When unstrained AlPS4 (P222) is measured, the volume is 23.99 Å³/atom (diffraction). Within MACE-MPA-0+D3(BJ) (machine-learned potential), AlPS4 [I222] (+1.6% biaxial strain in the (001) plane) (remark: doubtful: it relaxed to a cell whose proportions differ from the given one's by over 8%) is found to have an atomic volume of 24.5 Å³ per atom.
NbSiC2 [P3m1] (+1% biaxial strain in the (0001) plane) was studied in PET-MAD-S 1.6 (machine-learned potential), where its atomic volume equals 12.4 Å³ per atom.
Zr5AgSb3 [P63/mcm] (+1.6% uniaxial strain along [11-20]) was studied in DFT-PBE, where its atomic volume equals 21.8 Å³ per atom.
Experiment gives Cs2PdF6 (Fm-3m) a volume of 20.25 Å³/atom (diffraction). Within DFT-r2SCAN, Cs2PdF6 [Fm-3m] is found to have an atomic volume of 20.1 Å³ per atom.
Sc2GaAlO6 [R3] was studied in DFT-PBE, where its atomic volume equals 10.6 Å³ per atom.
Measurements on PbHfO3 (Pbam) find a volume of 13.97 Å³/atom (diffraction). cubic PbHfO3 was studied in PBEsol+U, where its atomic volume equals 13.9 Å³ per atom.
When Sb (Pm-3m) at ambient pressure is measured, the volume is 31.55 Å³/atom (diffraction). Within PET-OMat-S (machine-learned potential), simple cubic Sb (at 4 GPa) is found to have an atomic volume of 28.3 Å³ per atom.
Within DFT-PBEsol, Si7Ge3Sn4 [R3m] (at 3 GPa) is found to have an atomic volume of 23.3 Å³ per atom.
Measurements on CdSe (P63mc) find a volume of 28.05 Å³/atom (diffraction). wurtzite CdSe [P63mc] was studied in WC, where its atomic volume equals 27.9 Å³ per atom.
In the lab, AlN (P63mc) shows a volume of 10.43 Å³/atom (diffraction). Within DFT-r2SCAN, wurtzite AlN [P63mc] is found to have an atomic volume of 10.4 Å³ per atom.
ZrSnSi2O8 [Immm] (-3% biaxial strain in the (001) plane) was studied in DFT-PBEsol, where its atomic volume equals 9.6 Å³ per atom.
In6NP3Sb2 [P3m1] (-2.4% uniaxial strain along [1-100]) was studied in PET-OMat-S (machine-learned potential), where its atomic volume equals 27.4 Å³ per atom.
Measurements on NbN (P-6m2) at ambient pressure find a volume of 10.44 Å³/atom (diffraction). WC-type NbN [P-6m2] (at 3 GPa) was studied in PET-OMAD-S (machine-learned potential), where its atomic volume equals 10.6 Å³ per atom.
Within DFT-r2SCAN, ordered Sn0.125Ge0.25Si0.625 [P3m1] (at 2 GPa) is found to have an atomic volume of 21.8 Å³ per atom.
Within rVV10, Ge2SnMgO4 [P4mm] (at 1.5 GPa) is found to have an atomic volume of 15.4 Å³ per atom.
InGa2Sb3 [I-4m2] was studied in DFT (LDA), where its atomic volume equals 29.5 Å³ per atom.
Within DFT-PBEsol, CoCu3 [Cmmm] is found to have an atomic volume of 11.1 Å³ per atom.
In experiments on InSb (F-43m), the volume is 33.85 Å³/atom (diffraction). zinc blende InSb was studied in DFT (LDA), where its atomic volume equals 33.7 Å³ per atom.
In the lab, unstrained Si3N4 (P63/m) shows a volume of 10.40 Å³/atom (295 K, diffraction). Within MACE-MPA-0+D3(BJ) (machine-learned potential), beta-Si3N4 [P63/m] (-2.4% biaxial strain in the (0001) plane) is found to have an atomic volume of 10.1 Å³ per atom.
When PdTe2 (P-3m1) at ambient pressure is measured, the volume is 23.90 Å³/atom (113 K, diffraction). Within rVV10, merenskyite (PdTe2) (at 6 GPa) is found to have an atomic volume of 24.1 Å³ per atom.
Measurements on unstrained IrTe2 (C2) find a volume of 23.77 Å³/atom (100 K, diffraction). Within PBE+D3(BJ), IrTe2 [P-3m1] (-0.75% biaxial strain in the (11-20) plane) is found to have an atomic volume of 23.5 Å³ per atom.
Within DFT (LDA), PbSiC2 [P3m1] (-1% biaxial strain in the (0001) plane) is found to have an atomic volume of 13.1 Å³ per atom.
In experiments on LaAs (Fm-3m), the volume is 28.72 Å³/atom (diffraction). Within DFT-PBEsol, rock salt LaAs [Fm-3m] is found to have an atomic volume of 28.5 Å³ per atom.
HfWC2 [R-3m] was studied in PET-OMat-S (machine-learned potential), where its atomic volume equals 11.4 Å³ per atom.